First-principles data

Crystal; Space group; Case; Functional; Remark; Cell volume per atom [A^3/atom]; expt.
NiPt₃Ti₄Si₈; #6; +2% uniaxial strain along [001]; PBE; -; 15.4; -
CuO; P42/mmc; -; PBEsol; -; 10.7; CuO (C2/c): volume = 10.13 Å³/atom (diffraction)
SrBa₄O₅; #139; -; rigid-ion Morse (force field); -; 20.1; -
In2PCl; Pmn21; -; PBE; -; 26.1; -
Mn; Im-3m; -; rev-vdW-DF2; -; 10.6; Mn (I-43m): volume = 12.21 Å³/atom (298 K, diffraction)
Fe2Rh3In; P-3m1; -; PET-OMat-S (machine-learned potential); -; 14.8; -
Ga₂Pd₃Ti₃B; #38; -; PET-OMat-S (machine-learned potential); -; 14.6; -
Hg₅CdSe₆; #1; -; r²SCAN; -; 27.3; -
Ag₂Mg; #71; -; PET-OMat-S (machine-learned potential); doubtful; 18.2; -
Ti4C3N; R-3m; +1.5% biaxial strain in the (0001) plane; PBE; -; 10.3; -
NbYCS; #160; at 6 GPa; PBEsol; -; 14.8; -
hafnium dioxide (HfO₂); #152; -; MACE-MPA-0 (machine-learned potential); -; 25.3; HfO2 (P21/c): volume = 11.53 Å³/atom (diffraction)
Zn₃Cd₃S₄Se₂; #156; -2% biaxial strain in the (0001) plane; PET-MAD-S 1.6 (machine-learned potential); -; 22.8; -
rock salt lithium bromide; #225; -; PBE+D3(BJ); -; 19.5; volume = 20.81 Å³/atom (diffraction)
Ga2AsBi; P-4m2; -; LDA; -; 21.8; -
HfMoGe2; Immm; -; WC; -; 16.9; -